Calculations on Bi2 Mg1 Sr2 [#36] with PBEsol yield a harmonic mean of the directional hole effective masses of 0.140 m₀, a Voigt–Reuss–Hill shear modulus of 17.04 GPa, a Young's modulus (Voigt–Reuss–Hill average) of 42.72 GPa, a ν (Hill average) of 0.253 and a v$_L$ (polycrystal) of 2.951 km/s.

With LDA (VWN), we obtain for Ag1 Co7 [#225] a net spin moment of 1.42 μB/atom.

With revM11, we obtain for P2 Se1 [#11] ((001) in-plane biaxial strain of -0.75%) a calculated smallest valence-to-conduction band gap at the same k-point of 4.817 eV.

Calculations on Al2 Ru1 Ti1 [#216] ((001) in-plane biaxial strain of +2.4%) with r2SCAN yield a D$_{calc}$ of 5.808 g cm⁻³, a mean nearest-neighbour (NN) spacing of 2.663 Å, a shortest center-to-vertex distance in the Ti coordination polyhedron of 2.663 Å, a distance from Ti to its farthest first-shell neighbor of 2.663 Å and a strain perpendicular to the (001) plane of -3.345 %.

With PBEsol, we obtain for Ba1 Pt1 Sr1 [#107] a cell volume per atom of 34.4 Å^3/atom.

Calculations on Ag8 Hg1 Sr2 Zn1 [#187] with HSE06 yield a shear sound speed (polycrystalline) of 1.717 km/s and a Debye temperature Θ$_D$ from the average sound velocity of 203.1 K.

With r2SCAN, we obtain for Mg7 Se3 Te4 [#160] a calculated smallest valence-to-conduction band gap at the same k-point of 2.368 eV.

With PBEsol, we obtain for Nb1 Si3 Ti2 [#187] (using the Ti$_2$NbAl$_3$ cell parameters) a near-Fermi-level density of states (DOS, window half-width ≈ 0.2 eV) of 0.489 states/eV per atom, a Drude plasma energy ħω_p averaged over directions of 5.349 eV, an in-plane Drude plasma frequency of 6.255 eV, an intraband plasma frequency ω$_p$ (E ∥ c) of 2.756 eV, a direction-averaged ρλ of 11.69 10⁻¹⁶ Ω m² and a product of resistivity and electron mean free path in the ab plane of 8.622 10⁻¹⁶ Ω m².

Calculations on Bi4 S7 Sn1 [#164] with rVV10 yield an elastic constant C$_{13}$ of 24.97 GPa, an elastic constant C$_{33}$ of 45.87 GPa, an elastic constant C$_{44}$ of 23.53 GPa and a ν (Hill average) of 0.257.

With PBEsol+U, we obtain for Mg5 Se2 Te4 Zn1 [#156] a calculated E$_g$ of 1.56 eV.

With r2SCAN+SOC, we obtain for Z-phase TaCrN [#129] a near-Fermi-level density of states (DOS, window half-width ≈ 0.2 eV) of 0.339 states/eV per atom.

With rVV10, we obtain for As1 Bi7 S12 [#6] a cell volume per atom of 25.7 Å^3/atom.

With HSE06, we obtain for K1 Na2 O4 P1 [#121] an E$_{form}$ of -2.32 eV atom⁻¹.

With RPA@r2SCAN, we obtain for strontium oxide [#194] (P63/mmc symmetry prior to optimization) an E$_{form}$ of -2.94 eV atom⁻¹. In experiments on SrO (Fm-3m), the formation enthalpy is -592 kJ/mol, or -3.068 eV/atom (298 K, Kubaschewski thermochemical tables).

With PBEsol, we obtain for In2 Pd2 Sc1 [#164] a near-Fermi-level density of states (DOS, window half-width ≈ 0.2 eV) of 0.361 states/eV per atom, a Voigt–Reuss–Hill shear modulus of 45.41 GPa, a Young's modulus (Voigt–Reuss–Hill average) of 119.8 GPa, an elastic constant C$_{11}$ of 165.1 GPa, an elastic constant C$_{12}$ of 85.39 GPa and an elastic constant C$_{13}$ of 64.56 GPa.

Calculations on Ti4C2AsP [P-6m2] with PBEsol yield an incompressibility of 189 GPa.

Calculations on Rb1 S2 Tl1 [#187] with PET-OMat-S (machine-learned potential) yield a cell volume per atom of 33.7 Å^3/atom.

With RS-DDH, we obtain for defect stannite zinc indium selenide a calculated E$_g$ of 1.84 eV. Measurements on ZnIn2Se4 (I-42m) find a band gap of 1.82 eV (film, 293 K, optical absorption).

With PBEsol, we obtain for Mg4 S1 Te3 [#8] ((001) in-plane biaxial strain of -1%) a strain energy E$_s$ of 0.881 meV per atom and a ⟨σ$_∥$⟩ (tension positive) of -0.469 GPa.

With HSE06+BSE, we obtain for CsKH2I4 [I422] an electron–hole binding energy of the lowest direct excitonic state of 0.716 eV, a first bright exciton energy E$_X$ of 3.952 eV and a refractive index at λ = 589 nm from the Bethe–Salpeter equation of 2.140.

Calculations on C2 Ge3 Sn1 [#156] ((0001) in-plane biaxial strain of +0.8%) with PBEsol+D3 yield a near-Fermi-level density of states (DOS, window half-width ≈ 0.2 eV) of 0.111 states/eV per atom.

With PET-MAD-S 1.6 (machine-learned potential), we obtain for Cu1 Ga1 Mg1 Se3 [#8] (remark: without LO-TO splitting) an ω$_{max}$(Γ) of 300 1/cm.

With GAM, we obtain for Al1 As2 Ga1 In2 Sb2 [#6] (remark: without LO-TO splitting) an ω$_{max}$(Γ) of 300 1/cm.

With mBJ, we obtain for RbClF [I4/mmm] a calculated smallest valence-to-conduction band gap at the same k-point of 4.416 eV.